Sn2MgSe3 (P-3m1) was studied in HSE06 hybrid DFT (remark: doubtful), where its calculated smallest direct gap equals 0.237 eV.
Within GGA-PBEsol, GaInN2 (R3m) is found to have a calculated smallest direct gap of 0.214 eV. Measurements on In0.5Ga0.5N (alloy, wurtzite, P63mc) find a band gap of 1.75 eV (film, 295 K, optical absorption).
CdZnSnSe4 (I-4) (+2% biaxial strain in the (001) plane, other dimensions held) was studied in PBEsol+D3(BJ), where its calculated smallest direct gap equals 0.772 eV.
Within HSE12s, 3R-WS2 (R3m) (+1.5% biaxial strain in the (0001) plane) is found to have a calculated smallest direct gap of 1.989 eV. In the lab, unstrained WS2 (3R, R3m) shows a smallest direct gap of 2.06 eV (77 K, A exciton transition energy, exciton binding not added).
Within HSE06 hybrid DFT, Al2BN2P (Imm2) (constrained to the Ga2BN2P lattice) is found to have a calculated smallest direct gap of 2.400 eV.
Within DFT-LDA, Ge2BiInTe5 (Cm) is found to have a calculated smallest direct gap of 0.540 eV.
CdZn3O4 (R3m) (-1.6% biaxial strain in the (11-20) plane) was studied in HSE06 hybrid DFT, where its calculated smallest direct gap equals 1.675 eV, its E_strained − E_unstrained equals 4.196 meV atom⁻¹ and its mean in-plane stress (negative in compression) equals -3.194 GPa. In experiments on CdZn3O4 (alloy, P63mc), the band gap is 2.46 eV (film, near-band-edge luminescence).
In4P2AsSb (I-42m) was studied in HSE06 hybrid DFT, where its calculated smallest direct gap equals 0.615 eV.
AlGa2B2N5 (R3m) was studied in HSE06 hybrid DFT, where its calculated smallest direct gap equals 4.620 eV and its directionally averaged hole effective mass (harmonic mean) equals 0.590 mₑ.
Within r2SCANh+SOC, Cu2Y2Zn2As3P (Cm) (+1% biaxial strain parallel to (001)) is found to have a calculated smallest direct gap of 0.650 eV, an E_strained − E_unstrained of 1.624 meV atom⁻¹ and a mean in-plane stress (negative in compression) of 1.368 GPa.
Within MN15-L, SnZrSSe3 (Cm) is found to have a calculated smallest direct gap of 1.454 eV.
Within CAM-B3LYP, CsLiAuBi (Ama2) is found to have a calculated smallest direct gap of 2.951 eV.